Computed values

Compound	Space group	Case	Theory	Remark	Result	observed
Cd5Zn3S7Se	R3m	-	DFT (PBE)	-	formation energy -0.67 eV per atom	-
trigonal ordered AlAs0.5Sb0.5	P3m1	(0001) biaxial strain, ε_∥ = +2%, ε_⊥ = 0	DFT (PBEsol)	without LO-TO splitting	highest Γ-point phonon frequency 341 1/cm	-
D022 GaMn3	-	-	DFT-LDA	-	DOS within ~0.2 eV of E_F 1.250 states/eV per atom; mean magnitude of the group velocity on the Fermi surface 2.203 10⁵ m/s; spin polarization near E_F -14.92 %; maximum local spin moment 1.669 Bohr magnetons	ordered moment 2 μB (powder, for Mn, neutron diffraction)
MgCd2ZnO4	P3m1	+1.2% biaxial strain in the (10-10) plane	PBE+rVV10L	doubtful: the gap is so narrow that the bands may be crossed or inverted	calculated minimum direct band gap 0.076 eV	-
SnPbCl4	-	2D sheet, uniaxial strain ε_xx = +2%, x ∥ shortest lattice vector	SevenNet-0 (machine-learned potential)	-	strain energy 0.784 meV/atom; uniaxial membrane stress (negative in compression) 0.234 N/m	-
trigonal In6Sb5N	P31m	biaxially strained by -3.6% in the (0001) plane	SCAN	-	calculated E_gap 0.00 eV	-
monoclinic Al2GaBN4	Cm	-	optB88-vdW	-	effective mass of electrons 0.38 mₑ	-
cubic BiRbO3	Pm-3m	-2.4% uniaxial deformation along [110]	LAK	-	calculated E_gap 0.00 eV	-
BiAs5Se2Te7	-	sheet	BLYP	-	effective mass of electrons 0.13 mₑ	-
Bi2O2BrI	P4mm	-	DFT-LDA	-	calculated E_gap 1.44 eV	Bi2O2BrI (alloy, P4/nmm): band gap 1.86 eV (optical absorption edge)
GeSiCSn	P3m1	+2.4% biaxial strain in the (0001) plane	DFT (PBE)	-	calculated E_gap 0.00 eV	-
trigonal Mo3Si5C8	P3m1	(10-10) biaxial strain, ε_∥ = +2%, ε_⊥ = 0	PET-OMAD-S (machine-learned potential)	-	strain energy 14.09 meV/atom; average in-plane stress (σ_xx + σ_yy)/2 (tensile > 0) 9.721 GPa	-